1. TiMoCu2 (Pmmm, no. 47): DFT (PBEsol) electron-phonon coupling parameter 0.834, average distance an electron travels between collisions at 300 K 3.207 nm
2. hexagonal ZnTe (P63mc, no. 186), under an applied pressure of 3 GPa: PET-OMAD-S (machine-learned potential) volume per atom 27 Å³ per atom [expt.: ZnTe (P63mc) at ambient pressure: volume 27.59 Å³/atom (diffraction)]
3. Sc2Fe (I4/mcm, no. 140): PET-OMAD-S (machine-learned potential) incompressibility 88 GPa
4. rock-salt CaO (Fm-3m): PBE+D3 volume per atom 14 Å³ per atom [expt.: volume 13.91 Å³/atom (diffraction)]
5. rock salt SrTe: PET-OMAD-S (machine-learned potential) polycrystalline shear modulus in the Voigt-Reuss-Hill approximation 20.38 GPa, VRH-averaged elastic modulus E 50.55 GPa, stiffness matrix element C11 80.72 GPa, stiffness matrix element C12 8.35 GPa, stiffness matrix element C44 13.60 GPa, ν (Hill average) 0.240
6. TiMoVC2 (R3m): DFT (r2SCAN) ρλ along the c-axis 13.05 10⁻¹⁶ Ω m²
7. AlBN2 (Cm), -1% biaxial strain in the (001) plane: DFT (LDA) volume per atom 9 Å³ per atom
8. zinc blende GaSb, under uniaxial strain of +0.75% in the [111] direction: PET-MAD-S 1.6 (machine-learned potential) strain energy per atom 0.440 meV per atom, tension-positive uniaxial stress 0.656 GPa